crystal, space group, theory, remark, volume per atom [Å³ per atom], experiment
Zn3TiZr2, P4/mmm, DFT (PBEsol), -, 16.8, -
AlInCu2S3Te, P1, PET-OMat-S (machine-learned potential), -, 22.2, -
LaRuSn3, I4mm, DFT (r2SCAN), -, 25.2, LaRuSn3 (Pm-3n): volume 23.34 Å³/atom (diffraction)
Yb2La2Se5S, Cm, DFT (r2SCAN), -, 26.3, -
Rh2Sc7Se2, Imm2, DFT (PBEsol), -, 19.6, -
GaIn4P4Sb, Imm2, PET-OMat-S+D3(BJ) (machine-learned potential), -, 26.1, -
CuNi6Pt, P4/mmm, EAM (force field), -, 11.2, -
SnIn2SrO6, R-3, hybrid DFT (HSE06), -, 15.5, -
TiInTlKCl6, R3, vdW-DF, -, 30.9, -
Zr2AsN, P4/mmm, PET-OMAD-S (machine-learned potential), -, 16.1, -
Co2Sc7Se2, Imm2, DFT (r2SCAN), -, 19.4, -
zinc metastannate, Pnma, DFT (r2SCAN), -, 11.1, -
CaIr2B2, Fddd, r2SCAN+SOC, -, 14.6, volume 14.59 Å³/atom (diffraction)
GaAlIn3P5, Pm, DFT (r2SCAN), -, 23.5, -
Ca2AgN, Cmcm, DFT (PBEsol), -, 19.6, -
GaCu3Ti2, P2/m, DFT (PBEsol), doubtful: it relaxed to a cell whose proportions differ from the given one's by over 8%, 13.6, -
Ni4W3MoV8, I4/mmm, DFT (r2SCAN), -, 13.2, -
Ru8Si3Ge, Pm, PET-OMat-S (machine-learned potential), -, 13.4, -
Ga2Ag8Sb, C2/m, hybrid DFT (HSE06), -, 18.1, -
PtV, P4/mmm, BEEF-vdW, -, 14.4, volume 14.08 Å³/atom (diffraction)
Au2TlKTe2, P-3m1, DFT (r2SCAN), -, 30.9, -
tantalum(IV) sulfide, Cmcm, rev-vdW-DF2, -, 19.1, TaS2 (Fmm2): volume 35.06 Å³/atom (diffraction)
Cs3HSe2O8, C2/m, DFT (r2SCAN), -, 19.5, Cs3HSe2O8 (P21/m): volume 18.88 Å³/atom (diffraction)
PdCo3, P-6m2, PET-OMat-S (machine-learned potential), -, 12.1, -
InSbGeTe4, R3m, DFT-LDA, -, 28.9, -
Ge3SeTe2, P3m1, PET-MAD-S 1.6 (machine-learned potential), -, 26.4, -
Sc2SiTe, R-3m, DFT (r2SCAN), -, 23.2, -
SrAu5Ga, I-4m2, PET-OMat-S (machine-learned potential), -, 20.4, -
Cr3WV2, Cmmm, MACE-MPA-0 (machine-learned potential), -, 13.1, -
Pb3SSe2, C2/m, HISS, -, 28.2, -
Ni5Mn, P-62m, MEAM (force field), -, 11.2, -
Au2SrBaP2, I-4m2, hybrid DFT (HSE06), -, 24.5, -